Crystal  Space group  Case  Method  Mean atomic volume [Å³/atom]  experiment
Ce6Ga2ON  No. 225  -  MACE-MPA-0 (machine-learned potential)  22.8  -
Al2TaC3  P-3m1  -  MS0  10.2  -
2H β-gallium(II) selenide  -  uniaxially strained by +1.5% along [1-100]  LDA  23.8  unstrained GaSe (P63/mmc): volume 24.13 Å³/atom (diffraction)
IrSi  P21/c  -  PET-OMAD-S (machine-learned potential)  13.6  IrSi (Pnma): volume 13.99 Å³/atom (diffraction)
Cs3VO4 (caesium orthovanadate)  No. 121  -  PBEsol  25.0  -
CuAlTe2 (copper aluminum telluride)  No. 122  -  r2SCAN  27.4  -
Sc3In3Al2N8  No. 10  -  PET-OMat-S (machine-learned potential)  11.4  -
TiGeO4  No. 119  -2.4% equibiaxial strain in (110)  SG4  10.8  -
Cu5Sn  No. 5  -  PBEsol  13.0  -
HfCr5Ga2  No. 115  -  LDA  12.6  -
Mg2Zn3Se5  R3m  -  LDA  23.1  -
PbF3  No. 225  -  PBEsol  22.6  -
Mn8C3N  C2/m  -  r2SCAN+rVV10  10.3  -
InSiS3  No. 162  -1% equibiaxial strain in (0001)  r2SCAN+D4  21.7  -
HgV2O6 (mercury(II) metavanadate)  No. 12  -  HSE06  15.0  HgV2O6 (Pbca): volume 11.69 Å³/atom (293 K, diffraction)
CuAl  No. 131  -  r2SCAN  13.2  CuAl (C2/m): volume 14.03 Å³/atom (diffraction)
MgBeZn4Se2Te4  No. 8  -  AM05  25.9  -
NaPN2  No. 227  -  PBEsol  12.6  NaPN2 (I-42d): volume 10.78 Å³/atom (diffraction)
BaAuZnGe2  No. 107  -  MACE-MPA-0 (machine-learned potential)  23.2  -
HfNb2Mo3  No. 38  -  r2SCAN  17.2  -
MoPdNi2Ge2  No. 99  uniaxially strained by -1% along [001]  PBEsol  13.3  -
Hg2Zn4S3Se3  P3m1  -1% uniaxial strain along [0001]  HSE06  23.4  -
FePtCu2  No. 99  -  PBEsol  12.4  -
Ni2Cu3  No. 12  -  PBEsol  10.9  -
Rb2MnI4  No. 139  -0.75% equibiaxial strain in (001)  MACE-MPA-0 (machine-learned potential)  44.6  -
antiperovskite Ti3AlC  -  -  LAK  14.8  -
CuPt-ordered GaAlAs2  -  pressurized to 0.5 GPa  WC  23.0  -
CsMg4PAs2  P4/mmm  at 1.5 GPa  vdW-DF3-opt1  24.5  -
MgCd2Sn  No. 123  -  MS1  22.4  -
Cd3ZnSe4  No. 160  pressurized to 4 GPa  HSEsol  24.9  -
Hf3TiSn2  No. 42  -  PET-OMat-S (machine-learned potential)  21.7  -
NaGeCl3  No. 161  +0.75% equibiaxial strain in (0001)  r2SCAN+D3(BJ)-ATM  28.8  -